Simulation summary

## Rh-Co-Hg-Al compound RhCoHgAl (F-43m)
MACE-MPA-0 (machine-learned potential) results
mean atomic volume: 14.9 A^3/atom

## Ti-Rh-Co-Ir compound Ti3RhCo5Ir3 (P2/m)
PET-OMat-S (machine-learned potential) results
mean atomic volume: 12.8 A^3/atom

## YScTa2O8 (yttrium scandium tantalum oxide) (C2)
GGA-PBEsol results
mean atomic volume: 11.5 A^3/atom

## SnPt3Te8 (tin platinum telluride) (P-3m1)
MACE-MPA-0 (machine-learned potential) results
mean atomic volume: 27.0 A^3/atom

## WRu3Ge4 (tungsten ruthenium germanide) (R3)
MACE-MPA-0 (machine-learned potential) results
mean atomic volume: 14.7 A^3/atom

## YbCuAs2 (P4/nmm)
GGA-PBEsol results
mean atomic volume: 17.7 A^3/atom
observed: volume 17.98 Å³/atom (diffraction)

## BaNbO6PbTi (I4/mmm)
r²SCAN results
mean atomic volume: 13.1 A^3/atom

## AsIn2Sb (C2/m)
r²SCAN results
mean atomic volume: 25.6 A^3/atom